First-principles data

V2Pt2Se7Te (P3m1) (no spin) was studied in r²SCAN, where its DOS near E$_F$ (about ±0.4 eV) equals 0.502 states/eV per atom.

BaSrPdAg$_3$Ga$_4$ (I2$_1$2$_1$2$_1$) (+4.5% uniaxial strain along [001], other dimensions held) was studied in r2SCAN+D3(BJ)-ATM, where its DOS near E$_F$ (about ±0.4 eV) equals 0.506 states/eV per atom.

Nb$_3$Mo$_{13}$ (Amm2) was studied in r²SCAN (remark: doubtful), where its DOS near E$_F$ (about ±0.4 eV) equals 0.471 states/eV per atom.

Within r²SCAN, CoAl$_6$Ge$_2$ (P-6) is found to have a DOS near E$_F$ (about ±0.4 eV) of 0.308 states/eV per atom.

Ti$_2$VSn (P4$_2$/mmc) was studied in GGA-PBEsol, where its DOS near E$_F$ (about ±0.4 eV) equals 1.365 states/eV per atom, its Hill-averaged shear modulus G$_H$ equals 25.13 GPa, its E$_{VRH}$ equals 70.82 GPa, its largest local magnetic moment (spin contribution) equals 1.172 μ_B, its Poisson's ratio ν$_H$ in the Hill approximation equals 0.409 and its longitudinal sound velocity v$_l$ (polycrystalline) equals 4.942 km/s.

Co$_7$LiCu$_4$ (Pmm2) was studied in r²SCAN, where its DOS near E$_F$ (about ±0.4 eV) equals 0.693 states/eV per atom, its spin polarization near the Fermi level equals -61.15 % and its largest local magnetic moment (spin contribution) equals 1.840 μ_B.

Within HSE12s, MgScRhPt (P-42m) is found to have a DOS near E$_F$ (about ±0.4 eV) of 0.285 states/eV per atom.

Within HSE06, Ba$_3$NbFe$_2$S$_9$ (P-3m1) (at 1 GPa) is found to have a DOS near E$_F$ (about ±0.4 eV) of 0.277 states/eV per atom, a spin polarization near the Fermi level of 1.60 % and a largest local magnetic moment (spin contribution) of 3.943 μ_B.

CuSeO3 (P21/m) (on the lattice of AgSeO3) was studied in r²SCAN, where its DOS near E$_F$ (about ±0.4 eV) equals 0.261 states/eV per atom, its spin polarization near the Fermi level equals -58.51 % and its largest local magnetic moment (spin contribution) equals 0.518 μ_B. Experiment gives unstrained CuSeO3 (monoclinic, P21/c) an ordered moment of 0.46 μB (for Cu, 1.5 K, neutron diffraction).

Within MS1, ZrIrSi (Pnma) (on the lattice of NbIrSi) is found to have a DOS near E$_F$ (about ±0.4 eV) of 0.489 states/eV per atom.

SrFeN$_2$ (Cmce) (+2.25% biaxial strain in the (100) plane, other dimensions held) was studied in vdW-DF-cx, where its DOS near E$_F$ (about ±0.4 eV) equals 0.634 states/eV per atom.

Within LDA, NbWSe$_5$ (P2$_1$/m) is found to have a DOS near E$_F$ (about ±0.4 eV) of 0.216 states/eV per atom.